Calculations on Ir2CuZn [C2/m] with LDA yield a wavenumber of the lowest-lying optical phonon at the Brillouin zone centre (negative if imaginary) of 107.9 cm^-1.

With HSE06, we obtain for Rb2LiYBr6 [Fm-3m] (on the lattice of Rb2LiYCl6) a computed band-gap energy of 5.2 eV.

Calculations on SnZrBa$_2$O$_6$ [Fm$\bar{3}$m, cubic] (at a pressure of 2 GPa) with r²SCAN yield a computed band-gap energy of 4.9 eV. Measurements on BaZr0.5Sn0.5O3 (alloy, Pm-3m) at ambient pressure find a band gap of 4.2 eV (UV-vis diffuse reflectance at room temperature).

Calculations on SnAuCu [I4mm, tetragonal] with r²SCAN yield a computed band-gap energy of 0.0 eV.

Calculations on W$_3$Nb$_3$Ge$_2$Si [P$\bar{6}$2m, hexagonal] with HSE06 yield a computed band-gap energy of 0.0 eV.

Calculations on NiSc$_2$Mg [P4/mmm, tetragonal] with HSE06 (remark: without LO-TO splitting) yield a highest phonon wavenumber at q = 0 (without LO–TO splitting) of 250 cm^-1.

With mBEEF, we obtain for PdIn [Pm-3m] (+1.6% uniaxial strain along [110]) an atomic volume of 17 Å3/atom.

Calculations on AlZrC$_2$ [P4/mmm, tetragonal] with HSE06 (remark: doubtful: it includes the strain energy of another functional's geometry) yield a formation energy of 0.0 eV per atom.

Calculations on Mg$_6$Te$_5$S [Pm, monoclinic] with vdW-DF-cx yield an atomic volume of 32 Å3/atom.

Calculations on Zn$_2$LaBaGe$_2$ [P$\bar{3}$m1, trigonal] with SevenNet-l3i5 (machine-learned potential) yield a second-order elastic constant C$_{44}$ of 19.67 GPa, a Poisson's ratio (Voigt–Reuss–Hill average) of 0.291, a longitudinal sound velocity v$_l$ (polycrystalline) of 3.679 km/s, a transverse wave speed c$_T$ in a polycrystalline solid of 1.998 km/s and a θ$_D$^el of 224.9 K.

Calculations on PbCdBa [P6$_3$/mmc, hexagonal] with mBEEF yield a N(E) within ~0.2 eV of E$_F$ of 0.077 states/eV per atom.

With optPBE-vdW, we obtain for Ga$_2$Ru$_2$YC [P4/mmm, tetragonal] a formation energy of -0.4 eV per atom.